Calculated properties

In the lab, unstrained Si3N4 (P63/m) shows a volume of 10.42 Å³/atom (diffraction). According to r2SCAN meta-GGA, beta-trisilicon tetranitride (-3% uniaxial strain along [1-100]) has a volume of 10.3 Å³/atom.